Calculated properties

Crystal; Space group; System; experiment; Theory; Remark; Result
ordered Ta0.2Nb0.8N; R-3m; at p = 12 GPa; -; DFT-PBE; -; ΔV/V_0 -3.503 %
Hf2CN; R-3m; -; -; DFT (LDA); -; "length of lattice vector a 3.201 Å; unit cell dimension c 15.68 Å; density 13.71 g/cc; nearest-neighbor distance averaged over all atoms 2.259 Å; minimum distance from C to its nearest neighbors 2.255 Å; maximum first-shell C–neighbour separation r_max 2.255 Å"
ZrCo2BaO6; P4/mmm; -; -; PBE+U; -; calculated energy band gap 0.88 eV
W3TiSi5; Cm; -; -; TPSS; doubtful: it includes the strain energy of another functional's geometry; formation energy from the elements -0.33 eV per atom
NbAlO4; P-4m2; -; -; AM05; without LO-TO splitting; ω_max(Γ) 727 cm^-1
MgZnGe2O6; R3; -; -; DFT-PBEsol; -; bulk modulus B 177 GPa
ReW3; Immm; -; W0.75Re0.25 (alloy, A2 (bcc), Im-3m): Debye temperature = 351 K (calorimetric, low-temperature limit); DFT-PBEsol; -; "v_t (polycrystal) 2.866 km s⁻¹; elastic-constant Debye temperature T_D 382.4 K"
TiHfSi2O8; Immm; -; -; PET-OMAD-S (machine-learned potential); without LO-TO splitting; ω_max(Γ) 862 cm^-1
PbGaCo3Mn3; P4mm; -; -; DFT-r2SCAN; doubtful: it includes the strain energy of another functional's geometry; formation energy from the elements 0.08 eV per atom
LuLaO3; P3m1; -; LuLaO3 (Pnma): optical gap = 5.6 eV (at an unstated temperature, on a single crystal); DFT-HSE06; -; calculated energy band gap 5.77 eV
PdPtGeSi; Pm; -; -; vdW-DF-cx; -; D(E) averaged from about 0.2 eV below to about 0.2 eV above E_F 0.244 states/eV per atom
cubic perovskite BaMoO3; Pm-3m; -; shear modulus = 94 GPa (cubic perovskite); DFT-PBE; -; "D(E) averaged from about 0.2 eV below to about 0.2 eV above E_F 0.376 states/eV per atom; G_Hill 89.45 GPa; VRH Young's modulus 229.3 GPa; elastic stiffness constant C11 295.0 GPa; elastic stiffness constant C12 115.4 GPa; elastic stiffness constant C44 89.21 GPa"